Computed values

Crystal & Symmetry & Case & Functional & Remark & Result & experiment \\
\hline
Li₂Na₂TeSe₃ & P3m1 & at 1.5 GPa & PET-MAD-S 1.6 (machine-learned potential) & - & average volume per atom 22.5 Å³/atom & - \\
Ni₃ZnO₄ & R3̄m & - & PBE0 & - & theoretical E_g 4.56 eV & - \\
RbCsClI & P4mm & ε_biax = -2.4% in the (001) plane & PBE0@PBE & - & theoretical E_g 5.91 eV & - \\
RbBr₂Cl & P4/mmm & - & GW (G₀W₀@LDA) & - & theoretical E_g 3.70 eV & - \\
AlP₂N₃ & P3m1 & - & PBE+D3(BJ) & - & theoretical E_g 0.00 eV & - \\
Mn₃Ge & Pm3̄n & +2% [001] uniaxial strain & DFT-PBEsol & - & average volume per atom 11.3 Å³/atom & - \\
NiTi₂CN₂ & P3m1 & - & DFT-PBEsol & - & average volume per atom 9.8 Å³/atom & - \\
In₃Ru & P4₂/mnm & -3% [110] uniaxial strain & HSE06@PBE & - & theoretical direct band gap 0.881 eV & - \\
beta-copper(I) chloride & - & -0.8% [11̄00] uniaxial strain & revPBE & - & m_e* 0.29 mₑ & unstrained CuCl (F-43m): electron mass = 0.43 m_e (experimental value from a literature table) \\
SnZnCu₂S₃Se & C2 & - & r²SCAN+D3(BJ) & doubtful: it includes the strain energy of another functional's geometry & formation energy from the elements -0.58 eV atom⁻¹ & - \\
SnGe4STe4 & R3m & -0.75% biaxial strain in the (11-20) plane & rev-vdW-DF2 & - & theoretical E_g 0.49 eV & - \\
Ga₄N & Pm3̄m & - & PET-OMat-S (machine-learned potential) & - & lowest optical-branch frequency at the BZ center (negative for an imaginary mode) -140.3 cm-1 & - \\